{"compound": "CaFeOSe", "space_group": "Pnma", "method": "DFT (r2SCAN)", "phonon cutoff frequency [cm⁻¹]": 613, "highest Γ-point LO phonon wavenumber [cm⁻¹]": 613, "mean vibrational frequency [cm⁻¹]": 229, "Debye temperature θD from the average phonon frequency [K]": 439, "width of the largest phonon bandgap [cm⁻¹]": 48, "zero-point energy (ZPE) [meV/atom]": 42.5}
{"compound": "cordierite (Mg₂Al₄Si₅O₁₈)", "method": "DFT (r2SCAN)", "phonon cutoff frequency [cm⁻¹]": 1240, "highest Γ-point LO phonon wavenumber [cm⁻¹]": 1240, "mean vibrational frequency [cm⁻¹]": 518, "Debye temperature θD from the average phonon frequency [K]": 994, "width of the largest phonon bandgap [cm⁻¹]": 69, "zero-point energy (ZPE) [meV/atom]": 96.4}
{"compound": "Ho₂Te₄O₁₁", "space_group": "C2/c", "method": "DFT (r2SCAN)", "phonon cutoff frequency [cm⁻¹]": 817, "highest Γ-point LO phonon wavenumber [cm⁻¹]": 817, "mean vibrational frequency [cm⁻¹]": 329, "Debye temperature θD from the average phonon frequency [K]": 632, "width of the largest phonon bandgap [cm⁻¹]": 71, "zero-point energy (ZPE) [meV/atom]": 61.3}
{"compound": "KMnP4O12", "space_group": "C2/m", "method": "r2SCAN+U", "phonon cutoff frequency [cm⁻¹]": 1331}
{"compound": "magnesium tin vanadium oxide Mg₂SnVO₆", "space_group": "P1", "method": "r2SCAN+U", "phonon cutoff frequency [cm⁻¹]": 783, "highest Γ-point LO phonon wavenumber [cm⁻¹]": 783, "mean vibrational frequency [cm⁻¹]": 390, "Debye temperature θD from the average phonon frequency [K]": 749, "width of the largest phonon bandgap [cm⁻¹]": 54, "zero-point energy (ZPE) [meV/atom]": 72.6}
{"compound": "CdHPO₃", "space_group": "R3̄", "method": "DFT (r2SCAN)", "phonon cutoff frequency [cm⁻¹]": 2485, "mean vibrational frequency [cm⁻¹]": 595, "Debye temperature θD from the average phonon frequency [K]": 1142, "width of the largest phonon bandgap [cm⁻¹]": 1310, "zero-point energy (ZPE) [meV/atom]": 110.7, "isochoric specific heat capacity (298 K) [J/(g K)]": 0.482}
{"compound": "AgCuGaF6", "space_group": "C2/c", "method": "DFT (r2SCAN)", "phonon cutoff frequency [cm⁻¹]": 563, "highest Γ-point LO phonon wavenumber [cm⁻¹]": 563, "mean vibrational frequency [cm⁻¹]": 257, "Debye temperature θD from the average phonon frequency [K]": 494, "width of the largest phonon bandgap [cm⁻¹]": 13, "zero-point energy (ZPE) [meV/atom]": 47.9}
{"compound": "α-Ba₂P₂O₇", "method": "DFT (r2SCAN)", "phonon cutoff frequency [cm⁻¹]": 1173, "highest Γ-point LO phonon wavenumber [cm⁻¹]": 1173, "mean vibrational frequency [cm⁻¹]": 445, "Debye temperature θD from the average phonon frequency [K]": 855, "width of the largest phonon bandgap [cm⁻¹]": 189, "zero-point energy (ZPE) [meV/atom]": 82.8}
{"compound": "2H-MoS₂", "space_group": "P6₃/mmc", "method": "r2SCAN+rVV10", "phonon cutoff frequency [cm⁻¹]": 474, "mean vibrational frequency [cm⁻¹]": 296, "Debye temperature θD from the average phonon frequency [K]": 568, "width of the largest phonon bandgap [cm⁻¹]": 43, "zero-point energy (ZPE) [meV/atom]": 55.1, "isochoric specific heat capacity (298 K) [J/(g K)]": 0.390, "expt.": "Debye temperature 290 K (calorimetric, Debye fit near T = 0.3 theta)"}
{"compound": "yttrium tin telluride Y₄SnTe₄", "space_group": "C2/m", "method": "r2SCAN+rVV10", "remark": "may be too low, without LO-TO splitting", "phonon cutoff frequency [cm⁻¹]": 193}
{"compound": "zinc nickel oxide ZnNi₄O₅", "space_group": "C2/m", "method": "r2SCAN+U", "phonon cutoff frequency [cm⁻¹]": 570, "highest Γ-point LO phonon wavenumber [cm⁻¹]": 564, "mean vibrational frequency [cm⁻¹]": 314, "Debye temperature θD from the average phonon frequency [K]": 602, "width of the largest phonon bandgap [cm⁻¹]": 0, "zero-point energy (ZPE) [meV/atom]": 58.3}
{"compound": "AgAl₃As₂Se₂", "space_group": "P4̄m2", "method": "DFT (r2SCAN)", "phonon cutoff frequency [cm⁻¹]": 405, "highest Γ-point LO phonon wavenumber [cm⁻¹]": 405, "mean vibrational frequency [cm⁻¹]": 204, "Debye temperature θD from the average phonon frequency [K]": 391, "width of the largest phonon bandgap [cm⁻¹]": 99, "zero-point energy (ZPE) [meV/atom]": 37.9}
{"compound": "PbBiO(PO4)", "space_group": "P-1", "method": "DFT (r2SCAN)", "phonon cutoff frequency [cm⁻¹]": 1080, "highest Γ-point LO phonon wavenumber [cm⁻¹]": 1080, "mean vibrational frequency [cm⁻¹]": 376, "Debye temperature θD from the average phonon frequency [K]": 722, "width of the largest phonon bandgap [cm⁻¹]": 338, "zero-point energy (ZPE) [meV/atom]": 70.0}
{"compound": "β′-LiNiPO₄", "method": "r2SCAN+U", "phonon cutoff frequency [cm⁻¹]": 1179, "highest Γ-point LO phonon wavenumber [cm⁻¹]": 1179, "mean vibrational frequency [cm⁻¹]": 477, "Debye temperature θD from the average phonon frequency [K]": 914, "width of the largest phonon bandgap [cm⁻¹]": 244, "zero-point energy (ZPE) [meV/atom]": 88.6, "expt.": "LiNiPO4 (Pnma): Debye temperature 645 K (single crystal, from elastic constants)"}
{"compound": "CsIO3", "space_group": "Pmn21", "method": "DFT (r2SCAN)", "phonon cutoff frequency [cm⁻¹]": 808, "highest Γ-point LO phonon wavenumber [cm⁻¹]": 808, "mean vibrational frequency [cm⁻¹]": 273, "Debye temperature θD from the average phonon frequency [K]": 524, "width of the largest phonon bandgap [cm⁻¹]": 376, "zero-point energy (ZPE) [meV/atom]": 50.8}
{"compound": "Sb₂S₃", "space_group": "P1̄", "method": "r2SCAN+rVV10", "phonon cutoff frequency [cm⁻¹]": 352, "highest Γ-point LO phonon wavenumber [cm⁻¹]": 351, "mean vibrational frequency [cm⁻¹]": 179, "Debye temperature θD from the average phonon frequency [K]": 343, "width of the largest phonon bandgap [cm⁻¹]": 110, "zero-point energy (ZPE) [meV/atom]": 33.2, "expt.": "Sb2S3 (phase not stated): Debye temperature 310 K (80 K)"}